First-principles data

[r²SCAN+rVV10] RbCaLaCl6 [P-31c]: V/N = 33.8 Å3/atom
[DFT (r2SCAN)] CaMgSe2 [R3m]: electron DOS mass mde = 3.5 m_0, electron effective density of states (Nc) at 300 K = 1.7e+20 per cm³, spacing of the two lowest CBs = 1.55 eV, mh* = 0.53 m_0, hole density-of-states effective mass = 1.5 m_0, Nv at 300 K = 4.7e+19 per cm³
[r²SCAN + SOC] SrAg2Ta2O7 [Immm]: spin-orbit-induced spin splitting in the valence band = 0.00 meV, VB spin-splitting coefficient α = 0.00 eV Å, conduction-electron spin splitting = 0.00 meV, spin-splitting parameter α of the conduction band = 0.00 eV Å
[DFT (r2SCAN)] Zr2Cu4As5 [I4/mmm]: mean Zr Bader volume = 14.1 Å^3, mean Cu Bader volume = 12.7 Å^3, mean As Bader volume = 20.3 Å^3
[DFT (r2SCAN)] Ca3Ag2In [Cmmm]: interband ε2 at 3 eV = 6.9, interband ε2 at 5 eV = 3.7
[DFT (r2SCAN)] Tb3Ni13B2 [P6/mmm]: interband ε2 at 0.5 eV = 98, interband ε2 at 0.75 eV = 71, interband ε2 at 1 eV = 54, interband ε2 at 1.25 eV = 36, interband ε2 at 1.5 eV = 28, interband ε2 at 2 eV = 24
[DFT (r2SCAN)] LaSc3Zn2 [P4/mmm]: 3d-projected electron count per Zn site in the occupied bands = 9.9, Zn 3d-band center vs. EF (occupied states) = -7.19 eV
[r²SCAN+rVV10] Ba5Bi2OTe [P4/mmm]: compression modulus = 35 GPa
[hybrid DFT (HSE06)] tungsten ditelluride [Pmn2_1]: theoretical E_gap with SO coupling = 0.00 eV; vs measured: WTe2 (Pmn21): band gap = 0.07 eV (nanostructure, 1 layer, micro-focus laser ARPES at 30-40 K)
[DFT (r2SCAN)] Na2YbGeO4 [I-42m]: ΔE_hull = 146 meV/atom, cohesive energy per atom = 4.62 eV atom⁻¹, density = 4.95 g/cm^3, energy of formation including the spin-orbit interaction = -2.196 eV atom⁻¹
[r²SCAN+rVV10] PbC12N4H10Cl2 [P-1]: mean Pb Bader volume = 23.6 Å^3, mean C Bader volume = 10.3 Å^3, mean N Bader volume = 15.7 Å^3, mean H Bader volume = 6.6 Å^3, mean Cl Bader volume = 33.8 Å^3
[r²SCAN+U] CaFeInO4 [Cmcm]: Pugh ratio (K/G) = 3.52, compressional wave velocity = 5.63 km s⁻¹, transverse speed of sound = 2.55 km s⁻¹, Debye sound velocity vD = 2.88 km s⁻¹, Debye temperature = 355 K, κph,min = 1.0 W/(m K)
[r²SCAN+rVV10] Ba6RhF [C2/m]: net magnetization = 0.11 μB per atom
[DFT (r2SCAN)] LaCo2Zn3 [Pmma]: closest Co–Zn contact distance = 2.48 Å, nearest-neighbour spacing d(Zn–Zn) = 2.58 Å, closest La–Co contact distance = 2.94 Å
[r²SCAN+rVV10] Pb(XeF2)3(PF6)2 [C2/m]: conduction-band effective mass = 1.70 m_0
[DFT (r2SCAN)] Y3MgSc3Se8 [R-3m]: 4d-projected electron count per Y site in the occupied bands = 2.1, 3d-projected electron count per Sc site in the occupied bands = 1.8, Sc 3d-band center vs. EF (occupied states) = -3.43 eV, 4p-projected electron count per Se site in the occupied bands = 4.8, Se 4p-band center vs. EF (occupied states) = -4.66 eV